β-tungsten trioxide [Pbcn] (uniaxial [001] strain of +1.2%) was studied in HSE06, where its longest center-to-vertex distance in the W coordination polyhedron equals 2.170 angstrom.
Within MACE-MPA-0 (machine-learned potential), Co$_5$PtMo$_2$ [Amm2] is found to have a volume of 12 Å^3/atom.
C$_{18}$H$_4$F$_4$N$_4$S$_4$ [P$\bar{1}$] (at a pressure of 2 GPa) was studied in revM06, where its calculated E$_{gap}$ equals 3.2 eV.
MoTa$_3$N$_2$ [P3m1] (+1.5% equibiaxial strain in (0001)) was studied in PBEsol+DMFT, where its calculated E$_{gap}$ equals 0.0 eV.
Within r2SCAN, In$_4$GaP$_2$As$_3$ [R3m] is found to have an electron effective mass m* of 0.03 mₑ.
rock-salt tantalum carbide was studied in PBEsol, where its volume equals 11 Å^3/atom. In experiments on it, the volume is 11.04 Å³/atom (diffraction).
A nanosheet of Pb$_2$SSe (+1.6% in-plane biaxial strain) was studied in PBEsol, where its electron effective mass m* equals 0.15 mₑ.
Within SCAN, InCu$_5$F$_8$ [R$\bar{3}$m] is found to have a calculated E$_{gap}$ of 0.0 eV.
Pb$_7$Fe$_7$F$_{34}$ [C2/m] was studied in PBEsol+SOC (remark: not the ground state), where its net magnetization equals 0.7 μB/atom.
Within PBEsol, Sc5Tl3 [P4/mmm] is found to have a volume of 23 Å^3/atom.
Within MACE-MPA-0 (machine-learned potential), Sn$_2$Ru [P4/mmm] is found to have an E$_{form}$ of -0.1 eV/atom.
PbGeAs$_2$ [I$\bar{4}$2d] was studied in PBEsol, where its volumetric mass density equals 7.050 g/cc, its ⟨d$_{NN}$⟩ equals 2.572 angstrom, its length of lattice vector a equals 7.049 angstrom, its cell parameter along the c axis equals 8.148 angstrom and its mean bond length between the Pb site and its 4 nearest neighbours equals 2.992 angstrom.